Relaxed structures from a DFT study of 2H-MoTe2 (P63/mmc) with O on 1% of the Te sites (2.6×10²⁰ cm⁻³); bulk layered crystal, periodic array of neutral dopants, at the undoped r2SCAN+rVV10 lattice

They can include metastable forms, forms that only their symmetry keeps from distorting, and reference structures, such as a clean host or a free molecule. Many lattices were held, and may come from another functional.

A doped cell (50 Mo, 1 O and 99 Te atoms), relaxed in r2SCAN+rVV10 on the undoped crystal's lattice:
150
Lattice="0 0 -14.1809 8.8555 -15.3382 0 -8.8555 -15.3382 0" pbc="T T T"
Te 0 -26.574 -12.424
Te -1.772 -23.52 -12.427
Te 1.772 -23.52 -12.427
Te -3.544 -20.452 -12.43
Te 0 -20.452 -12.43
Te 3.544 -20.452 -12.43
Te -5.315 -17.383 -12.427
Te -1.772 -17.383 -12.43
Te 1.772 -17.383 -12.43
Te 5.315 -17.383 -12.427
Te -7.074 -14.322 -12.424
Te -3.543 -14.314 -12.427
Te 0 -14.314 -12.43
Te 3.543 -14.314 -12.427
Te 7.074 -14.322 -12.424
Te -5.314 -11.248 -12.428
Te -1.772 -11.249 -12.429
Te 1.772 -11.249 -12.429
Te 5.314 -11.248 -12.428
Te -3.543 -8.181 -12.429
Te 0 -8.18 -12.432
Te 3.543 -8.181 -12.429
Te -1.771 -5.112 -12.429
Te 1.771 -5.112 -12.429
Te 0 -2.044 -12.428
Mo 0 -28.631 -10.648
Mo -1.773 -25.564 -10.628
Mo 1.773 -25.564 -10.628
Mo -3.542 -22.496 -10.632
Mo 0 -22.498 -10.632
Mo 3.542 -22.496 -10.632
Mo -5.313 -19.428 -10.632
Mo -1.772 -19.429 -10.635
Mo 1.772 -19.429 -10.635
Mo 5.313 -19.428 -10.632
Mo -7.086 -16.362 -10.628
Mo -3.544 -16.36 -10.632
Mo 0 -16.36 -10.635
Mo 3.544 -16.36 -10.632
Mo 7.086 -16.362 -10.628
Mo -5.313 -13.292 -10.628
Mo -1.771 -13.293 -10.632
Mo 1.771 -13.293 -10.632
Mo 5.313 -13.292 -10.628
Mo -3.544 -10.226 -10.631
Mo 0 -10.225 -10.634
Mo 3.544 -10.226 -10.631
Mo -1.771 -7.158 -10.634
Mo 1.771 -7.158 -10.634
Mo 0 -4.088 -10.631
Te 0 -26.598 -8.838
Te -1.771 -23.52 -8.834
Te 1.771 -23.52 -8.834
Te -3.542 -20.451 -8.836
Te 0 -20.451 -8.839
Te 3.542 -20.451 -8.836
Te -5.314 -17.382 -8.834
Te -1.771 -17.383 -8.839
Te 1.771 -17.383 -8.839
Te 5.314 -17.382 -8.834
Te -7.095 -14.31 -8.838
Te -3.543 -14.315 -8.834
Te 0 -14.316 -8.836
Te 3.543 -14.315 -8.834
Te 7.095 -14.31 -8.838
Te -5.314 -11.249 -8.83
Te -1.771 -11.247 -8.837
Te 1.771 -11.247 -8.837
Te 5.314 -11.249 -8.83
Te -3.542 -8.18 -8.837
Te 0 -8.18 -8.837
Te 3.542 -8.18 -8.837
Te -1.771 -5.113 -8.837
Te 1.771 -5.113 -8.837
Te 0 -2.044 -8.83
Te -3.528 -22.518 -5.352
Te 0 -22.513 -5.365
Te 3.528 -22.518 -5.352
Te -5.325 -19.405 -5.352
Te -1.774 -19.43 -5.363
Te 1.774 -19.43 -5.363
Te 5.325 -19.405 -5.352
Te -3.557 -16.352 -5.365
Te 0 -16.358 -5.363
Te 3.557 -16.352 -5.365
Te -1.797 -13.295 -5.352
Te 1.797 -13.295 -5.352
Te -1.7 -25.662 -5.315
Te 1.7 -25.662 -5.315
Te -7.134 -16.25 -5.315
Te 7.134 -16.25 -5.315
Te -5.434 -13.306 -5.315
Te 5.434 -13.306 -5.315
Te -3.574 -10.244 -5.349
Te 0 -10.231 -5.348
Te 3.574 -10.244 -5.349
Te -1.776 -7.155 -5.348
Te 1.776 -7.155 -5.348
Te 0 -4.054 -5.349
O 0 -28.631 -4.435
Mo -1.745 -23.537 -3.556
Mo 1.745 -23.537 -3.556
Mo -3.543 -20.451 -3.568
Mo 0 -20.458 -3.569
Mo 3.543 -20.451 -3.568
Mo -5.316 -17.351 -3.556
Mo -1.777 -17.38 -3.569
Mo 1.777 -17.38 -3.569
Mo 5.316 -17.351 -3.556
Mo -3.571 -14.329 -3.556
Mo 0 -14.315 -3.568
Mo 3.571 -14.329 -3.556
Mo -1.787 -11.25 -3.559
Mo 1.787 -11.25 -3.559
Mo -3.551 -8.193 -3.559
Mo 0 -8.18 -3.558
Mo 3.551 -8.193 -3.559
Mo -1.765 -5.098 -3.559
Mo 1.765 -5.098 -3.559
Mo 0 -26.803 -3.472
Mo -7.272 -14.208 -3.472
Mo 7.272 -14.208 -3.472
Mo -5.336 -11.261 -3.534
Mo 5.336 -11.261 -3.534
Mo 0 -2.019 -3.534
Te -1.739 -25.58 -1.753
Te 1.739 -25.58 -1.753
Te -3.532 -22.501 -1.772
Te 0 -22.495 -1.759
Te 3.532 -22.501 -1.772
Te -5.313 -19.417 -1.772
Te -1.771 -19.429 -1.775
Te 1.771 -19.429 -1.775
Te 5.313 -19.417 -1.772
Te -3.541 -16.361 -1.759
Te 0 -16.36 -1.775
Te 3.541 -16.361 -1.759
Te -7.082 -16.325 -1.753
Te 7.082 -16.325 -1.753
Te -5.344 -13.313 -1.753
Te -1.781 -13.299 -1.772
Te 1.781 -13.299 -1.772
Te 5.344 -13.313 -1.753
Te -3.551 -10.23 -1.75
Te 0 -10.231 -1.767
Te 3.551 -10.23 -1.75
Te -1.776 -7.155 -1.767
Te 1.776 -7.155 -1.767
Te 0 -4.08 -1.75
Te 0 -28.631 -1.441
